DFT results

Formula	Space group	Case	Theory	Formation energy [eV/atom]	observed
cubic PaLi₃O₄	Pm3̄n, No. 223	-	DFT-r2SCAN	-2.67	-
hexagonal Pd₄B	P6₃/mmc, No. 194	-	DFT-r2SCAN	-0.09	-
monoclinic TaSmNd₂N₄	C2/c, No. 15	-	DFT-PBEsol	-1.46	-
delafossite-type copper tantalum nitride	-	-	DFT-r2SCAN	-0.70	-
orthorhombic Hf₂TlSe₄	Cmcm, No. 63	-	r2SCAN+rVV10	-1.23	-
monoclinic AgK₁₅N₁₆O₁₆F₃₂	Cm, No. 8	-	r2SCANh	-1.38	-
rhombohedral Sb₃₂O₄₅	R3m, No. 160	-	r2SCAN+rVV10	-1.38	-
rhombohedral HfSc₈B₁₂N₂F	R3m, No. 160	-	DFT-r2SCAN	-1.28	-
KAgS	P4/nmm	-	rev-vdW-DF2	-0.68	-
Rb2ScInO4	P-3m1	-	DFT-HSE06	-2.13	-
tetragonal strontium dioxide	I4/mmm, No. 139	-	DFT-HSE06	-1.90	formation enthalpy -151.71 kcal/mol
CuTe	R-3m	-	DFT-r2SCAN	-0.01	CuTe (Pmmn): formation enthalpy -23.5 kJ/mol (give or take 0.016, at 298 K, from the electromotive force of cells)
orthorhombic MoMgB₄	Immm, No. 71	-	DFT-r2SCAN	-0.35	-
HfMoN3	Cmcm	-	DFT-r2SCAN	-1.03	-
cubic Ni₂TiMg₃	Fd3̄m, No. 227	-	DFT-r2SCAN	-0.25	-
Rh2In2Sb	P21/m	-	DFT-r2SCAN	-0.45	-
orthorhombic cadmium(II) chromate	Pmn2₁, No. 31	-	r2SCAN+U	-1.60	-
trigonal Y₂CI₂	P3̄m1, No. 164	-	rev-vdW-DF2	-1.07	-
monoclinic Mo₂VTaB₄	Pm, No. 6	-	DFT-r2SCAN	-0.71	-
YBiTeO6	P212121	-	DFT-HSE06	-1.88	-
monoclinic Ti₂Sc₂C₃	C2/m, No. 12	-	DFT-r2SCAN	-0.76	-
tetragonal Ni₅TaTe₂	I4/mmm, No. 139	-	DFT-r2SCAN	-0.27	-
triclinic V₈Ag₆GdNaO₈F₃₂	P1, No. 1	-	DFT-r2SCAN	-2.69	-
CoIrP4	P21	-	DFT-r2SCAN	-0.64	-
hexagonal Zr₂KO₂N	P6₃/mmc, No. 194	no spin	DFT-r2SCAN	-2.33	-
orthorhombic NiTaB	Cmcm, No. 63	-	DFT-PBEsol	-0.66	-
rhombohedral In₂Ni₆O₉	R3̄, No. 148	-	r2SCAN+U	-1.37	-
B3CN3	Cc	-	DFT-r2SCAN	-1.14	-
orthorhombic ScLaGe	Pnma, No. 62	-	DFT-r2SCAN	-0.82	-
rhombohedral B₁₄As₃P₁₁	R3m, No. 160	-	r2SCAN+rVV10	-0.40	-
Rb2CuTaTe2Se2	Fdd2	-	r2SCAN+rVV10	-0.92	-
Na3NiHfV3O12	Ia-3	-	DFT-r2SCAN	-2.58	-